How well do first-principles methods describe C4H8ClF2NO2 (P21/c)?

Volume: calculated: r2SCAN+rVV10 8.96 Å³/atom | measured: 9.47 Å³/atom (223 K, diffraction)